With r²SCAN+rVV10, we obtain for Co3Mn [P4/mmm, no. 123] (under biaxial strain of -1% in the (001) plane) a N(E) within ~0.2 eV of EF of 0.733 states/eV per atom, a ⟨vF⟩ of 3.009 10⁵ m/s, a spin polarisation of the electronic states near the Fermi level of -63.86 % and a largest local magnetic moment (spin contribution) of 3.306 Bohr magnetons. Experimentally, unstrained Co0.75Mn0.25 (alloy, Fm-3m) has an ordered moment of 0.6 μB (for Co, average moment).
With DFT (PBE), we obtain for HfVNbN3 [Imm2] (at 16 GPa) a N(E) within ~0.2 eV of EF of 0.430 states/eV per atom.
Calculations on MoTiSr2S6 [I4/m, no. 87] with LAK yield a N(E) within ~0.2 eV of EF of 0.257 states/eV per atom, a spin polarisation of the electronic states near the Fermi level of 93.18 % and a largest local magnetic moment (spin contribution) of 1.633 Bohr magnetons.
With revPBE, we obtain for scandium(II) iodide [Fm-3m, no. 225] a N(E) within ~0.2 eV of EF of 1.833 states/eV per atom and a ⟨vF⟩ of 1.486 10⁵ m/s.
With DFT (r2SCAN), we obtain for AlInPt [F-43m, no. 216] (under biaxial strain of +3.6% in the (001) plane) a N(E) within ~0.2 eV of EF of 0.379 states/eV per atom, a ⟨vF⟩ of 10.90 10⁵ m/s, a total energy per atom referenced to zero strain of 21.79 meV per atom and a mean in-plane stress (negative in compression) of 5.198 GPa.
With DFT (PBEsol), we obtain for Rh2YSi2 [I4/mmm, no. 139] (under an applied pressure of 2 GPa) a N(E) within ~0.2 eV of EF of 0.417 states/eV per atom.
With BLYP, we obtain for a 2D sheet of molybdenum(IV) telluride (under an in-plane biaxial strain of +3%) (remark: doubtful) a N(E) within ~0.2 eV of EF of 0.266 states/eV per atom.
Calculations on RbC8 [P6/mmm] (-2% uniaxial strain along [0001]) with DFT (LDA) yield a N(E) within ~0.2 eV of EF of 0.232 states/eV per atom, a total energy per atom referenced to zero strain of 0.935 meV per atom and a σ (uniaxial, tension positive) of -1.069 GPa.
With PBE+D3(BJ), we obtain for Re2SSe3 [P3m1] (on the lattice of W2SSe3) a N(E) within ~0.2 eV of EF of 0.849 states/eV per atom.
With DFT (r2SCAN), we obtain for ordered Nb0.8Ta0.2N [R-3m, no. 166] a N(E) within ~0.2 eV of EF of 0.437 states/eV per atom.
With DFT (LDA), we obtain for ordered Zr0.5Ti0.5Se2 [I-4m2, no. 119] (under biaxial strain of +4.5% in the (001) plane) (remark: doubtful) a N(E) within ~0.2 eV of EF of 0.220 states/eV per atom.
With optB88-vdW, we obtain for Ti4CN3 [C2/m, no. 12] (uniaxial [100] strain of -0.8%) a N(E) within ~0.2 eV of EF of 0.377 states/eV per atom.
With r²SCAN+rVV10, we obtain for HfMoTe4 [P-6m2, no. 187] a N(E) within ~0.2 eV of EF of 0.231 states/eV per atom.
Calculations on CdSnTe2 [P-6m2, no. 187] (under an applied pressure of 6 GPa) with DFT (PBE) yield a N(E) within ~0.2 eV of EF of 0.446 states/eV per atom.
With SCAN, we obtain for SnGeSi [Imm2, no. 44] (under biaxial strain of +1.6% in the (100) plane) a N(E) within ~0.2 eV of EF of 0.085 states/eV per atom.
Calculations on BiCuTe2 [P3m1, no. 156] with DFT (PBE) yield a N(E) within ~0.2 eV of EF of 0.326 states/eV per atom.
With revTPSS, we obtain for HfWSi2 [P4/mmm] a N(E) within ~0.2 eV of EF of 0.618 states/eV per atom and a ⟨vF⟩ of 3.887 10⁵ m/s.
With DFT (r2SCAN), we obtain for NiPd3FeMn3 [Imm2, no. 44] (uniaxial [100] strain of -1.5%) (remark: not the ground state) a N(E) within ~0.2 eV of EF of 0.480 states/eV per atom, a spin polarisation of the electronic states near the Fermi level of -40.62 % and a largest local magnetic moment (spin contribution) of 3.922 Bohr magnetons.
With DFT (PBEsol), we obtain for Co2Fe3 [Fmmm, no. 69] (under biaxial strain of +2% in the (100) plane, other dimensions fixed) a N(E) within ~0.2 eV of EF of 1.093 states/eV per atom, a spin polarisation of the electronic states near the Fermi level of -46.83 %, a largest local magnetic moment (spin contribution) of 2.482 Bohr magnetons, a total energy per atom referenced to zero strain of 10.34 meV per atom and a mean in-plane stress (negative in compression) of 7.999 GPa.
With DFT (PBEsol), we obtain for PbGe5 [I-4m2, no. 119] a N(E) within ~0.2 eV of EF of 0.099 states/eV per atom.
Calculations on AgAuCu2 [Pmm2, no. 25] (under biaxial strain of +1% in the (001) plane, other dimensions fixed) with DFT (PBE) (remark: doubtful) yield a N(E) within ~0.2 eV of EF of 0.303 states/eV per atom.
Calculations on Al4BaSi3 [P4/mmm, no. 123] with DFT (PBEsol) yield a N(E) within ~0.2 eV of EF of 0.394 states/eV per atom.
Calculations on Ga4NAs3 [Cmmm, no. 65] (under an applied pressure of 4 GPa) with DFT (LDA) yield a N(E) within ~0.2 eV of EF of 0.359 states/eV per atom.
Calculations on RhCu [P-6m2] with DFT (PBEsol) yield a N(E) within ~0.2 eV of EF of 1.372 states/eV per atom, a ⟨vF⟩ of 2.765 10⁵ m/s, a spin polarisation of the electronic states near the Fermi level of -11.97 % and a largest local magnetic moment (spin contribution) of 0.260 Bohr magnetons.